| Compound | Symmetry | System | Functional | Result | observed |
|---|---|---|---|---|---|
| beryllium telluride | P4/nmm, no. 129 | - | hybrid DFT (HSE06) | calculated least direct gap 2.66 eV | BeTe (F-43m): smallest direct gap 4.2 eV |
| TlBi2O4I | P4/mmm | - | vdW-DF-cx | calculated least direct gap 1.89 eV | - |
| lithium metaborate | Pmc2_1, no. 26 | - | hybrid DFT (HSE06) | calculated least direct gap 8.44 eV; density 2.89 g/cm³; energy above competing phases 73 meV/atom | LiBO2 (P21/c): optical gap 7.56 eV (vacuum-UV transmission cutoff); LiBO2 (phase not stated): density 2.18 g/cm³ (298 K, monoclinic) |
| AgI2Na | P4/mmm, no. 123 | - | hybrid DFT (HSE06) | calculated least direct gap 3.01 eV | - |
| Ba3O9W2 | P-3m1, no. 164 | - | hybrid DFT (HSE06) | calculated least direct gap 4.31 eV | - |
| LiFeCl3 | Amm2 | - | r2SCAN+U | calculated least direct gap 2.79 eV | - |
| dicalcium magnesium disilicate | P2_1/c, no. 14 | - | hybrid DFT (HSE06) | calculated least direct gap 6.43 eV; density 3.00 g/cm³; energy above competing phases 24 meV/atom | Ca2MgSi2O7 (akermanite, P-421m): density 2.944 g/cm³ (from X-ray cell) |
| BeO3Si | Ibam, no. 72 | - | hybrid DFT (HSE06) | calculated least direct gap 7.70 eV; density 2.66 g/cm³; energy above competing phases 24 meV/atom | - |
| elpasolite Cl6Cs2NaU | - | - | r2SCAN+rVV10 | calculated least direct gap 1.69 eV | - |
| CuGa2NaTe4 | I-4, no. 82 | - | HSEsol | calculated least direct gap 1.48 eV; density 5.13 g/cm³ | - |
| AgLuSe2 | P-42_1m, no. 113 | - | hybrid DFT (HSE06) | calculated least direct gap 1.87 eV | - |
| Cl6PdTi | C2, no. 5 | no spin | r2SCAN+U+rVV10 | calculated least direct gap 1.20 eV | - |
| chalcopyrite ZnGeP2 | I-42d | - | hybrid DFT (HSE06) | calculated least direct gap 2.04 eV | smallest direct gap 2.37 eV (chalcopyrite, 300 K, A transition, pseudodirect material) |
| Rb2Ag2ZrS4 | C222 | - | hybrid DFT (HSE06) | calculated least direct gap 3.42 eV | - |
| Ca3Li5MnN6 | P31m, no. 157 | - | DFT (r2SCAN) | calculated least direct gap 0.82 eV | - |
| La3YTe6 | R-3c | - | hybrid DFT (HSE06) | calculated least direct gap 1.49 eV | - |